DFT results

rhombohedral Na3SbSeS3 (R3m) was studied in r2SCAN meta-GGA, where its electron band mass equals 0.83 mₑ.
tetragonal BaCdPF (P4/nmm) was studied in HSE06@PBE, where its calculated lowest direct bandgap equals 1.869 eV.
Within r2SCAN meta-GGA, rhombohedral V2Nb3Ta2C7 (R3m) is found to have a unit cell dimension a of 3.117 Å, a lattice constant c of 52.89 Å, a density of 9.254 g cm⁻³, a mean nearest-neighbour distance of 2.179 Å, a minimum first-shell distance around Nb of 2.207 Å and a longest Nb–neighbour distance in the first coordination sphere of 2.248 Å.
A 2D form of MgCl2 (at the lattice parameters of MgBr2) was studied in PET-OMat-S+D3(BJ) (machine-learned potential), where its lowest ω_opt(Γ) (< 0 if imaginary) equals 144.9 1/cm.
monoclinic ZrGe3O8 (Pm) was studied in HSE06 hybrid DFT, where its calculated energy band gap equals 4.84 eV.
monoclinic KNbO3 (C2/m) was studied in SevenNet-0 (machine-learned potential), where its ΔHf equals -2.40 eV/atom. In the lab, KNbO3 (orthorhombic perovskite, Amm2) shows a formation enthalpy of -1336 kJ/mol (powder, 298 K, oxide melt solution calorimetry with thermochemical cycle).
litharge (PbO) ((001) plane strained biaxially by +1.5%) was studied in rev-vdW-DF2, where its mean atomic volume equals 20.6 Å³/atom. Measurements on unstrained PbO (P4/nmm) find a volume of 19.63 Å³/atom (78 K, diffraction).
trigonal PbCdS2 (P3m1) (pressurized to 3 GPa) was studied in r2SCAN meta-GGA, where its mean atomic volume equals 28.1 Å³/atom.